Calculated properties

DFT (PBEsol) gives tetragonal BaTiO3 [P4mm] a lowest optical phonon frequency at Γ (imaginary shown as negative) of -118.1 cm-1, a mean high-frequency relative permittivity of 6.201, a directionally averaged long-wavelength refractive index of 2.490 and a birefringence Δn (n_e − n_o) of -0.158. Experiment gives it an electronic permittivity of 5.8 (from n squared), a refractive index of 2.4 (perovskite) and a size of the birefringence of 0.055 (tetragonal, single crystal, at 589 nm, 298 K, optically negative, nc < na).

DFT (PBE) gives LaAlY2O6 [P3m1] an E_form of -3.10 eV/atom.

HSE06@PBE gives CSi2O6 [C222] a theoretical direct band gap of 8.037 eV.

rev-vdW-DF2 gives Sr2Ca2As2O [Cmm2] (+1% biaxial strain in the (100) plane) an electron effective mass of 0.27 m0.

r2SCAN meta-GGA gives Hf3Nb2C5 [R-3m] a cell length a of 3.231 Å, a c of 39.64 Å, a mass density of 10.86 g/cc, a mean NN distance of 2.276 Å, a shortest C–neighbor distance in the first coordination shell of 2.261 Å and a largest C–ligand distance in the first coordination shell of 2.307 Å.

DFT (PBEsol) gives ordered BaZr0.5Ti0.5O3 [Fm-3m] a mean atomic volume of 13.6 Å³/atom.

SevenNet-l3i5 (machine-learned potential) gives Sc5Al2As7 [C2/m] a mean atomic volume of 20.1 Å³/atom.

HSEsol predicts that HfO2 [Pbca] has a theoretical direct band gap of 5.958 eV. As measured, HfO2 (monoclinic, P21/c) has a smallest direct gap of 5.61 eV (powder, 300 K, diffuse reflectance).

PET-MAD-S 1.6 (machine-learned potential) predicts that ordered Hf0.5Zr0.5NF [P-4m2] (+3% uniaxial strain along [110]) has a mean atomic volume of 11.6 Å³/atom.

DFT-LDA predicts that Sc2S2Se [P-3m1] has a mean atomic volume of 25.7 Å³/atom.

PET-MAD-S 1.6 (machine-learned potential) predicts that GeSiAs2O [Cc] (-2.4% biaxial strain in the (100) plane) has a strain-induced change in total energy of 4.318 meV atom⁻¹ and an average in-plane stress (tensile positive) of -1.458 GPa.

rev-vdW-DF2 predicts that a sheet of ordered Sn0.5Ge0.5Bi2Te4 (+3% uniaxial strain in its plane, at right angles to a shortest lattice vector, other dimensions held) has a theoretical band gap E_g of 0.53 eV.

DFT (PBE) predicts that GaAlO3 [R3m] has a mass density of 4.870 g/cc, a mean NN distance of 1.906 Å, a cell length a of 3.103 Å, a c of 17.75 Å and a ⟨d⟩ from the Ga site to its 6 NNs of 2.056 Å.

MACE-MPA-0 (machine-learned potential) predicts that MnFeNi [Fmm2] has a mean atomic volume of 11.4 Å³/atom.

DFT-LDA gives YAg3C [Pm-3m] (on the lattice of ScAg3C) (remark: without LO-TO splitting) a highest optical phonon frequency at Γ of 505 cm-1.

PBE+D3(BJ) gives TiPtTe4 [P2/m] a mass density of 8.190 g/cc, a mean NN distance of 2.723 Å, a cell length a of 5.820 Å, a b of 3.913 Å, a c of 6.707 Å and a conventional unit cell angle β of 90.48 °.

DFT (PBE) gives PtNiCu2 [R-3m] a theoretical band gap E_g of 0.00 eV.

r2SCAN meta-GGA gives Na5LiS6 [Amm2] an electron effective mass of 0.39 m0.

SevenNet-l3i5 (machine-learned potential) predicts that Cu4CoNiSn2 [Amm2] (-2.4% uniaxial strain along [001]) has a strain-induced change in total energy of 2.626 meV atom⁻¹ and a uniaxial stress (tension positive) of -2.596 GPa.

r2SCAN meta-GGA predicts that SrIn2As2 [P63/mmc] (-3.6% uniaxial strain along [11-20]) (remark: without LO-TO splitting) has a highest optical phonon frequency at Γ of 215 cm-1.

DFT (PBE) gives WPt3 [I4/mmm] (-0.75% biaxial strain in the (001) plane) an ε_zz (z normal to the (001) plane) of 0.895 %.

DFT (PBE) predicts that FeMn3 [Pm-3m] (remark: doubtful) has a lowest optical phonon frequency at Γ (imaginary shown as negative) of 164.5 cm-1.

HSE06@PBE predicts that Na2Si2O5 [Ccc2] (+0.5% biaxial strain in the (001) plane) has a theoretical direct band gap of 6.358 eV.

vdW-DF predicts that VWO5 [I4mm] has a mean atomic volume of 17.1 Å³/atom.

GFN1-xTB (tight binding) predicts that ordered Si0.375Ge0.625 [Pmm2] (-1.5% biaxial strain in the (100) plane) (remark: doubtful: the gap is so narrow that the bands may be crossed or inverted) has a theoretical band gap E_g of 0.06 eV.

DFT (PBE) predicts that simple cubic Bi has a density of states at the Fermi level of 0.581 states/eV per atom, a ⟨v_F⟩ of 16.56 10⁵ m/s, a Voigt–Reuss–Hill shear modulus of 17.83 GPa, a Young's modulus (Voigt–Reuss–Hill average) of 47.37 GPa, a c11 of 120.1 GPa and a c12 of 8.89 GPa. Experimentally, Bi (R-3m) has a shear modulus of 12 GPa and a Young's modulus of 31.9 GPa (293 K).

DFT (PBEsol) predicts that Co2AgCu3 [Pm] (on the lattice of Pt2AgCu3) has a mean NN distance of 2.575 Å and a ⟨d⟩ from the Co site to its 12 NNs of 2.665 Å.

rVV10 predicts that AlB3N2P2 [Pmm2] has a mean atomic volume of 13.7 Å³/atom.

CHGNet 0.3.0 (machine-learned potential) gives B20 CrSi (+1.5% uniaxial strain along [111], other dimensions held) a strain-induced change in total energy of 1.645 meV atom⁻¹ and a uniaxial stress (tension positive) of 2.643 GPa.

DFT (PBEsol) predicts that La3InSi [Pm-3m] (remark: without LO-TO splitting) has a highest optical phonon frequency at Γ of 293 cm-1.

DFT (PBE) predicts that CuGaS2 [Pmn21] has a DOS within ~0.2 eV of E_F of 0.035 states/eV per atom.

DFT (PBEsol) gives RbYOTe [Pmm2] (-1.5% biaxial strain in the (001) plane) a largest Y–ligand distance in the first coordination shell of 2.131 Å and an ε_zz (z normal to the (001) plane) of 2.184 %.